Calculated properties

Cu3PaS4 (P-43m)
functional: r²SCAN+rVV10
E_f: -0.5 eV per atom

RhCuGa2 (Cmme)
functional: r2SCAN meta-GGA
E_f: -0.5 eV per atom

Ba5Al9H (P1), no spin
functional: r2SCAN meta-GGA
E_f: -0.3 eV per atom

BaNiN (P4_2/mmc)
functional: r²SCAN+rVV10
E_f: -0.6 eV per atom

UAs (R-3m)
functional: r2SCAN meta-GGA
E_f: -1.2 eV per atom
experimental value: UAs (Fm-3m): formation enthalpy -234.3 kJ/mol (298 K)

rhombohedral perovskite LaCoO3, spin-restricted
functional: r²SCAN+U
E_f: -2.5 eV per atom
experimental value: LaCoO3 (R-3c): formation enthalpy -1232 kJ/mol, or -2.554 eV/atom (powder, 298.15 K, acid solution calorimetry)

Fe2Co3Al5 (R-3m)
functional: r2SCAN meta-GGA
E_f: -0.4 eV per atom

Ta5B12H (P1), spin-restricted
functional: r2SCAN meta-GGA
E_f: -0.6 eV per atom

Cu3TaTe2Se2 (Cmm2)
functional: HSE06+D3
E_f: -0.2 eV per atom

ordered W0.5Mo0.5O3 (P2_1/m), spin-restricted
functional: r²SCAN+rVV10
E_f: -2.1 eV per atom

Bi2Sn3Se6 (Cmcm)
functional: r2SCAN meta-GGA
E_f: -0.4 eV per atom

BaSc2Cu3 (I4/mmm)
functional: r2SCAN meta-GGA
E_f: 0.0 eV per atom

ordered Ga0.75Al0.25Sb (P-43m)
functional: r²SCAN+rVV10
E_f: -0.2 eV per atom

HfSi3 (Cmmm)
functional: r2SCAN meta-GGA
E_f: -0.3 eV per atom

CaRhSi (Pnma)
functional: r2SCAN meta-GGA
E_f: -0.8 eV per atom

YSI (Pmmn)
functional: HSE06+D3
E_f: -2.1 eV per atom

LaCuSi (P6_3/mmc)
functional: r2SCAN meta-GGA
E_f: -0.7 eV per atom

LaIr2P (P6_222)
functional: r2SCAN meta-GGA
E_f: -1.1 eV per atom

CsRhSn4 (I4/mcm)
functional: DFT (PBE)
E_f: -0.3 eV per atom

Li3IrF6 (R3)
functional: r2SCAN meta-GGA
E_f: -2.5 eV per atom

L12 Ni3Ge
functional: DFT (PBE)
E_f: -0.3 eV per atom
experimental value: formation enthalpy -0.303 eV/atom

Na3TaI2F6 (P-3)
functional: r2SCAN meta-GGA
E_f: -2.8 eV per atom

pyrite-type PtSb2
functional: r²SCAN+rVV10
E_f: -0.5 eV per atom
experimental value: formation enthalpy -159.6 kJ/mol (powder, high-temperature direct synthesis calorimetry)

CsTiPt5Pb2 (P4/mmm)
functional: r²SCAN+rVV10
E_f: -0.6 eV per atom